ZrTiNi6 (Cmmm)
functional: PET-OMat-S (machine-learned potential)
Hill shear modulus: 74.04 GPa
VRH-averaged elastic modulus E: 194.8 GPa
highest zone-center phonon frequency of the computed cell: 255.4 cm-1
energy relative to the composition-weighted average of TiNi3 and ZrNi3 in their I4/mmm forms: 10.90 meV per atom
Poisson's ratio (Voigt–Reuss–Hill average): 0.316
polycrystalline longitudinal elastic wave velocity vl: 5.795 km/s

trigonal TaTi3S4Se4 (P3m1)
functional: rVV10
bulk modulus B0: 46 GPa

monoclinic intermetallic Ca4Pd4ZnAg (C2/m)
functional: r²SCAN+SOC
electronic density of states near the Fermi level (within about 0.2 eV): 0.368 states/eV per atom

orthorhombic cesium orthovanadate (Imm2)
functional: HSE
electron band mass: 0.62 m_e

trigonal Cd2Al2S2Se3 (P-3m1)
functional: PBEsol+D3(BJ)
calculated lowest direct bandgap: 0.787 eV

orthorhombic aluminum arsenate (Cmcm)
functional: GW (G0W0 from HSE06)
calculated Eg: 6.57 eV

Sn3Ge4C (P3m1)
functional: r²SCAN
a: 4.049 Å
unit-cell edge length c: 13.52 Å
theoretical density: 5.696 g/cm^3
average nearest-neighbor distance: 2.388 Å
shortest C–neighbor distance in the first coordination shell: 2.014 Å
maximum distance from C to its first-shell neighbors: 2.014 Å

orthorhombic Hf3TiCN3 (Pmmm)
functional: PBEsol+DMFT
max. long-lived d moment (PM state): 0.197 Bohr magnetons
maximum instantaneous local moment of a d shell: 1.452 Bohr magnetons
quasiparticle mass enhancement 1/Z: 1.171

monoclinic hafnium oxide, external pressure of 2 GPa
functional: r²SCAN
Hill shear modulus: 108.8 GPa
VRH-averaged elastic modulus E: 277.5 GPa
Poisson's ratio (Voigt–Reuss–Hill average): 0.276
polycrystalline longitudinal elastic wave velocity vl: 5.827 km/s
S-wave velocity of the polycrystalline material: 3.242 km/s
lab value: HfO2 (P21/c) at ambient pressure: shear modulus = 109.2 GPa (powder, sonic resonance at room temperature); HfO2 (monoclinic, P21/c) at ambient pressure: Young's modulus = 240 GPa (298 K); HfO2 (phase not stated) at ambient pressure: Poisson's ratio = 0.25 (bulk value)

hexagonal intermetallic Mg2TiZn6 (P6/mmm)
functional: SevenNet-l3i5 (machine-learned potential)
bulk modulus B0: 67 GPa

cubic MgK2ZnF6 (magnesium potassium zinc fluoride) (Fm-3m)
functional: evGW0@r²SCAN
calculated lowest direct bandgap: 11.06 eV

rhombohedral Ba2NI (R-3m)
functional: GGA-PBEsol
remark: doubtful
orientationally averaged electronic relative permittivity εr,∞: 6.208
static refractive index n(0) averaged over directions: 2.492

orthorhombic zinc metagermanate (Amm2)
functional: GGA-PBEsol
calculated lowest direct bandgap: 1.389 eV

monoclinic CaBiS2Cl (C2/m)
functional: r²SCAN+D4
calculated Eg: 2.36 eV

cubic vanadium dioxide (Fm-3m), cell parameters taken from CrO2
functional: DFT-LDA
lowest zone-center optical phonon frequency (negative if imaginary): 136.6 cm-1

trigonal ordered MgS0.5Te0.5 (P3m1)
functional: vdW-DF3-opt2
calculated Eg: 1.44 eV

Si6CSn2Ge3 (C2)
functional: r²SCAN
highest zone-center phonon frequency of the computed cell: 645.9 cm-1
energy relative to the composition-weighted average of Si6CGe5 and Si6CSn5 in their C2 forms: 17.95 meV per atom

orthorhombic Al2NP (Pmn2_1), under biaxial strain of +1.5% in the (001) plane
functional: r²SCAN0
calculated lowest direct bandgap: 1.985 eV

orthorhombic KLaSn2O6 (potassium lanthanum tin oxide) (Imm2)
functional: GGA-PBEsol
lowest zone-center optical phonon frequency (negative if imaginary): -98.37 cm-1
orientationally averaged electronic relative permittivity εr,∞: 4.720
static refractive index n(0) averaged over directions: 2.172

trigonal magnesium sulfide (P3m1)
functional: TASK
calculated lowest direct bandgap: 5.958 eV

orthorhombic ScZnRhO4 (scandium zinc rhodium oxide) (Imma), under biaxial strain of +1.5% in the (100) plane
functional: MACE-MPA-0 (machine-learned potential)
cell volume per atom: 11.9 Å3/atom

monoclinic Y4S4TeSe (C2/m)
functional: r²SCAN+D3(BJ)
ΔEf: -2.31 eV per atom

SrCaZnAs2 (Cmc21), +1.6% biaxial strain in the (100) plane
functional: GGA-PBEsol
calculated Eg: 0.62 eV

tetragonal Ga2AlP2As (I-4m2)
functional: WC
elastic modulus C33: 119.2 GPa
elastic modulus C44: 58.33 GPa
Poisson's ratio (Voigt–Reuss–Hill average): 0.251
empirical-model Hv: 6.974 GPa
polycrystalline longitudinal elastic wave velocity vl: 5.965 km/s
S-wave velocity of the polycrystalline material: 3.439 km/s

rhombohedral CdTlAsSe (R3m)
functional: GGA-PBEsol
ΔEf: -0.18 eV per atom

triclinic Mo2O2BrCl7 (P1)
functional: r²SCAN+rVV10
remark: doubtful
harmonic average of the effective mass of holes over crystal directions: 6.704 m_e

HfZrO (P3m1)
functional: MACE-MPA-0 (machine-learned potential)
ΔEf: -1.79 eV per atom

tetragonal intermetallic Y3Ru2Ni (P4/mmm)
functional: HSE
calculated Eg: 0.00 eV

tetragonal Ti2N2O (I4/mmm)
functional: r²SCAN
remark: doubtful
κL along the c axis at 300 K: 22.73 W/mK

La4O2TeS3 (Cm)
functional: GGA-PBEsol
ΔEf: -2.56 eV per atom

orthorhombic Ga3AlP2As2 (Fmm2), [010], [001] shear strain component = +3.6%
functional: r²SCAN
lowest zone-center optical phonon frequency (negative if imaginary): 98.61 cm-1
orientationally averaged electronic relative permittivity εr,∞: 9.635
static refractive index n(0) averaged over directions: 3.104

Ta3MoSi2C2 (P3m1)
functional: MACE-MPA-0 (machine-learned potential)
bulk modulus B0: 224 GPa